MEAM (force field) predicts that Mn3Fe4 [I4/mmm] has a cell volume per atom of 12.0 Å³/atom.

rigid-ion Morse (force field) predicts that barium zinc oxide [P3$_{1}$21, no. 152] (+1% uniaxial strain along [0001]) has a cell volume per atom of 17.1 Å³/atom. When unstrained BaZnO2 (P3121) is measured, the volume is 17.00 Å³/atom (diffraction).

DFT (r2SCAN) gives Be1 Fe1 Si1 [I4mm, no. 107] a cell volume per atom of 9.5 Å³/atom.

DFT (r2SCAN) predicts that Pd3 Si4 [C2/m, no. 12] has a cell volume per atom of 15.8 Å³/atom.

EAM (force field) gives Mo2 Ni1 [I4/mcm, no. 140] (-0.8% biaxial strain in the (001) plane) a cell volume per atom of 14.1 Å³/atom.

hybrid DFT (HSE06) gives Ca2 O4 Ti1 [P4$_{1}$22, no. 91] a cell volume per atom of 13.6 Å³/atom.

MACE-MPA-0 (machine-learned potential) gives Ba2 Lu2 O5 [Ima2, no. 46] (+1.5% biaxial strain in the (100) plane) a cell volume per atom of 18.4 Å³/atom.

MACE-MPA-0 (machine-learned potential) predicts that Cu1 Mg2 S4 Sc1 [I$\bar{4}$2m, no. 121] has a cell volume per atom of 22.3 Å³/atom.

r2SCAN+D3(BJ) gives F14 N2 Pd1 [I4/m, no. 87] (+3% biaxial strain in the (001) plane) a cell volume per atom of 12.6 Å³/atom.

DFT-PBEsol gives Cu2 Hf1 P2 [P$\bar{3}$m1, no. 164] (-0.5% biaxial strain in the (0001) plane) a cell volume per atom of 14.8 Å³/atom.

DFT-PBEsol gives In2B4PSb5 [Cm] a cell volume per atom of 21.3 Å³/atom.

HSE06+D3(BJ) predicts that C6H3Cl2NO2 [P21/m] (at 4 GPa) has a cell volume per atom of 10.5 Å³/atom. In experiments on C6H3Cl2NO2 (P21/m) at ambient pressure, the volume is 13.26 Å³/atom (293 K, diffraction).

SevenNet-l3i5 (machine-learned potential) gives Cu3SbS4 [P-43m] (-2% biaxial strain in the (110) plane) a cell volume per atom of 20.8 Å³/atom. When unstrained Cu3SbS4 (I-42m) is measured, the volume is 19.55 Å³/atom (diffraction).

hybrid DFT (HSE06) gives Ir2CoNiAl4 [P4mm] a cell volume per atom of 12.6 Å³/atom.

DFT-PBEsol predicts that La2Li3AlGe4 [P-4m2] has a cell volume per atom of 18.9 Å³/atom.

DFT-PBEsol predicts that Ba1 H1 I1 O1 [P6$_{3}$mc, no. 186] has a cell volume per atom of 25.3 Å³/atom.

DFT (r2SCAN) gives Cd3PbTe4 [Pm-3m] a cell volume per atom of 29.8 Å³/atom.

MACE-MPA-0 (machine-learned potential) predicts that Ag1 Al2 Cu2 Ir3 [Pmmm, no. 47] has a cell volume per atom of 13.8 Å³/atom.

DFT (r2SCAN) predicts that MnRh2Se4 [C2/m] has a cell volume per atom of 19.9 Å³/atom.

DFT-PBEsol predicts that Hf2Ir3CuSi4 [P-4m2] has a cell volume per atom of 15.1 Å³/atom.

DFT (r2SCAN) predicts that Fe1 I1 O6 Rb1 [P312, no. 149] (at 5 GPa) has a cell volume per atom of 14.3 Å³/atom.

HSE12s predicts that C1 Si1 Ti1 V1 [P$\bar{3}$m1, no. 164] has a cell volume per atom of 11.7 Å³/atom.

DFT (r2SCAN) predicts that Au6ZnGa [P-6m2] has a cell volume per atom of 16.9 Å³/atom.

rMS-RPBEl predicts that RbY2TlSe4 [P-6m2] has a cell volume per atom of 31.0 Å³/atom.

MACE-MPA-0 (machine-learned potential) predicts that LaScO3 [R-3c] has a cell volume per atom of 13.5 Å³/atom. Measurements on LaScO3 (Pnma) find a volume of 13.31 Å³/atom (diffraction).

DFT (r2SCAN) gives Cu2 Rb2 S4 Ti1 [P4$_{2}$/mcm, no. 132] a cell volume per atom of 23.1 Å³/atom. As measured, it has a volume of 22.95 Å³/atom (153 K, diffraction).

rev-vdW-DF2 gives MoW3S3Se5 [P3m1] a cell volume per atom of 19.6 Å³/atom.

r2SCAN+D3(BJ) gives tantalum trisulphide [P2$_{1}$/m, no. 11] a cell volume per atom of 17.9 Å³/atom. When TaS3 (C2/m) is measured, the volume is 19.46 Å³/atom (293 K, diffraction).

DFT-PBEsol predicts that Ba1 Ir1 K2 O5 [Immm, no. 71] (at 8 GPa) has a cell volume per atom of 14.3 Å³/atom.

PET-OMat-S (machine-learned potential) predicts that D019 Ti3In [P63/mmc] (-0.5% biaxial strain in the (0001) plane) has a cell volume per atom of 18.1 Å³/atom.

PET-MAD-S 1.6 (machine-learned potential) gives Mg2Zn4SSe5 [Cm] a cell volume per atom of 23.3 Å³/atom.

SevenNet-0+D3(BJ) (machine-learned potential) gives Ag1 Bi1 Cu1 O3 [Pc, no. 7] a cell volume per atom of 14.5 Å³/atom.